Simulation summary

[HSE] LaAg5 (F-43m): volume per atom = 20.9 Å³/atom
[rev-vdW-DF2] TaZr2HfSe8 (P2/m), +1.6% uniaxial strain parallel to [100]: volume per atom = 24.3 Å³/atom
[GGA-PBEsol] GaNi5P (P4/mmm): volume per atom = 11.2 Å³/atom
[SevenNet-l3i5 (machine-learned potential)] V2IrNi2Si4 (P3m1), +2% uniaxial strain along [0001]: volume per atom = 14.3 Å³/atom
[GGA-PBEsol] Ni3Rh4 (Cm), pressurized to 5 GPa: volume per atom = 12.1 Å³/atom
[GGA-PBEsol] Cu3Ag5 (I4mm): volume per atom = 14.7 Å³/atom
[PET-OMat-S (machine-learned potential)] cubic quadruple perovskite Mn7LaO12, pressurized to 4 GPa: volume per atom = 10.6 Å³/atom
[PET-OMat-S (machine-learned potential)] Hg4AgBa2Sb3 (P-4m2) (remark: doubtful: it relaxed to a cell whose proportions differ from the given one's by over 8%): volume per atom = 30.8 Å³/atom
[HSE] monoclinic barium bismuthate (C2/m), pressurized to 12 GPa: volume per atom = 15.1 Å³/atom; vs experimental value: BaBiO3 (C2/m) at ambient pressure: volume 16.35 Å³/atom (diffraction)
[PET-OMat-S (machine-learned potential)] Mg3ZnIn2P2N8 (P1): volume per atom = 12.1 Å³/atom
[r²SCAN] BaB6 (Pm-3m): volume per atom = 11.1 Å³/atom; vs experimental value: volume 11.11 Å³/atom (diffraction)
[r²SCAN] Al3NiNb2 (P6_3/mmc): volume per atom = 14.7 Å³/atom